Simulation summary

compound; symmetry; case; method; remark; result; experimental value
rhombohedral CaMgSeTe; No. 160; -; revPBE+D3(BJ); -; bulk modulus 53 GPa; -
tetragonal Nb2Ti3N5; No. 139; under uniaxial strain of +3% in the [100] direction; PBEsol; -; "density of states within about 0.2 eV of the Fermi level 0.448 states/eV per atom; energy relative to the unstrained cell 10.97 meV/atom; uniaxial stress, positive in tension 11.46 GPa"; -
hexagonal Ta3RuC2; No. 194; -; MACE-MPA-0 (machine-learned potential); -; volume 13.0 Å³/atom; -
rock-salt ZrN; No. 225; +1.5% equibiaxial strain in (001); MACE-MPA-0 (machine-learned potential); -; "energy relative to the unstrained cell 8.705 meV/atom; mean in-plane stress, positive in tension 7.311 GPa"; -
monoclinic Ge3Si3N8; No. 5; under uniaxial strain of +2.4% in the [001] direction; GLLB-SC; doubtful; hole mass (harmonic mean over directions) 1.451 m_e; -
tetragonal CoPtAl2; No. 123; +2% equibiaxial strain in (001); r²SCAN; -; magnetic moment 0.21 μB/atom; -
orthorhombic CsGeI2Br; No. 47; under uniaxial strain of -2% in the [100] direction; PBE; -; volume 40.1 Å³/atom; -
Bi4SeTe5; -; sheet, uniaxial Δa/a0 = +2%, with a the shortest lattice vector; PBE; -; "energy relative to the unstrained cell 1.874 meV/atom; uniaxial stress, positive in tension 0.985 N/m"; -
RuPtPdNi; Pmmm; -; PET-OMat-S (machine-learned potential); -; volume 13.9 Å³/atom; -
orthorhombic CrVO4; No. 31; -; PET-OMat-S (machine-learned potential); -; volume 11.1 Å³/atom; CrVO4 (Cmcm): volume 11.38 Å³/atom (diffraction)
orthorhombic RbDyPdO3; No. 44; -; PBEsol; -; formation energy -1.80 eV/atom; -
γ-CuBr; No. 216; -; SevenNet-0 (machine-learned potential); -; volume 23.1 Å³/atom; volume 23.03 Å³/atom (diffraction)
cubic NiSi2; No. 225; pressure: 12 GPa; PBE; -; volume 12.5 Å³/atom; NiSi2 (Fm-3m) at ambient pressure: volume 13.17 Å³/atom (diffraction)
monoclinic In4Ga2P3As3; No. 8; -; PET-OMat-S (machine-learned potential); -; elastic Debye temperature 283.4 K; -
hexagonal Eu2Ni12P7; No. 174; -; PBE+U; -; formation energy -0.66 eV/atom; -
monoclinic Zn4TeSeS2; No. 8; -; revPBE; -; theoretical smallest direct gap 0.935 eV; -